formula & symmetry & system & theory & remark & result & lab value \\
\hline
monoclinic ordered ZnSe0.25S0.75 & Cm, monoclinic & - & PBEsol & - & volume 20.0 Å³ per atom & - \\
(1 1 1) cubic RhPt3 surface & Pm-3m, cubic & 9.0 Å film & PBEsol & doubtful & density of states within about 0.2 eV of the Fermi level 1.991 states/eV per atom & - \\
(0001) hexagonal tripotassium bismuthide surface & P6_3/mmc, hexagonal & 16.3 Å film & r2SCAN+SOC & doubtful: it includes the strain energy of another functional's geometry & surface energy 0.20 J/m² & - \\
(0 0 1) monoclinic K2VBr6 surface & C2/m, monoclinic & 11.8 Å film & HISS & - & largest spin moment on one atom 1.080 μB & - \\
PdSnS & Pca21 & neutral Sn-on-Pd antisite, 24-atom cell, from the pure elements & PET-OMat-S (machine-learned potential) & - & formation energy 1.30 eV & - \\
(0 1 0) orthorhombic Y3C surface & Immm, orthorhombic & 7.4 Å film & r2SCAN+SOC & - & density of states within about 0.2 eV of the Fermi level 0.785 states/eV per atom & - \\
Mn2FeGe & P4/mmm & V substituting for Mn, 1 in 16 & r²SCAN & doubtful: it relaxed to a cell whose proportions differ from the given one's by over 8% & density of states within about 0.4 eV of the Fermi level 0.623 states/eV per atom; spin polarisation near the Fermi level -6.07 %; net spin moment of the cell 62.74 μB; largest spin moment on one atom 3.216 μB & - \\
(1 0 0) orthorhombic PdGa3 surface & Cmcm, orthorhombic & 5.1 Å film & HSE06 & - & work function 4.21 eV & - \\
orthorhombic TaIrGe & Pnma, orthorhombic & - & PET-OMat-S (machine-learned potential) & - & bulk modulus 229 GPa & - \\
orthorhombic BaNiO2 & Cmcm, orthorhombic & Ir substitutional on Ni, 1 in 8 & r²SCAN & - & net spin moment of the cell 1 μB; largest spin moment on one atom 0.355 μB & - \\
orthorhombic beryllium silicon nitride & Pna2_1, orthorhombic & vanadium substitutional on Si, 1 in 8 & r²SCAN & - & net spin moment of the cell 1 μB; largest spin moment on one atom 0.806 μB & - \\
monoclinic VTeSe4 & C2/m, monoclinic & Sb substitutional on Te, 1 in 6 & r2SCAN+D3(BJ) & - & density of states within about 0.4 eV of the Fermi level 0.305 states/eV per atom; spin polarisation near the Fermi level 40.44 %; net spin moment of the cell 7.276 μB; largest spin moment on one atom 1.613 μB & - \\
TiPt2Zn2 & C2/m & (110) surface, 9.8 Å film & PBEsol & - & computed band gap 0.00 eV & - \\
monoclinic ordered AlSiTe0.5Se0.5 & P2/m, monoclinic & - & r2SCAN+rVV10 & - & formation energy -0.43 eV per atom & - \\
tetragonal Ti2Pd2GaBi & I-42d, tetragonal & neutral antisite Pd on the Bi sublattice, 24-atom cell, from the pure elements & HSE06 & doubtful: it includes the strain energy of another functional's geometry & formation energy 2.15 eV & - \\
Mo3S2Se4 & - & freestanding sheet & HISS & doubtful & ionization potential 5.85 eV & - \\
(1 1 0) tetragonal IrCuO4 surface & I4_1md, tetragonal & 6.6 Å film & r²SCAN & - & work function 6.82 eV & - \\
Cu & R-3m & - & HSEsol & - & computed band gap 0.00 eV & Cu (Fm-3m): band gap = 0 eV (a metal, no gap) \\
(1 1 0) tetragonal Ta4Nb4Mo surface & I4/mmm, tetragonal & 13.8 Å film & r²SCAN & - & density of states within about 0.2 eV of the Fermi level 1.203 states/eV per atom & - \\
tetragonal Ti12ZnGa3 & P4/mmm, tetragonal & - & PBEsol & - & density of states within about 0.4 eV of the Fermi level 1.103 states/eV per atom & - \\
monoclinic Pd5PtCu4 & P2/m, monoclinic & - & PET-OMat-S (machine-learned potential) & - & bulk modulus 163 GPa & - \\
monoclinic SbTeBr & C2/m, monoclinic & neutral Te vacancy, 36-atom cell, from the pure elements & mBEEF & doubtful: it includes the strain energy of another functional's geometry & formation energy 1.00 eV & - \\
Mg2Zn4SeTe5 & P3m1 & neutral Te vacancy (site 4 of 5), 36-atom cell & r²SCAN & - & mean outward shift of the defect site's first shell of neighbours -0.087 Å; largest shift of a host atom 1.136 Å & - \\
FePt4Pd4 & I4/mmm & (110) surface, 11.6 Å film & LDA & - & net magnetic moment 0.55 μB per atom & - \\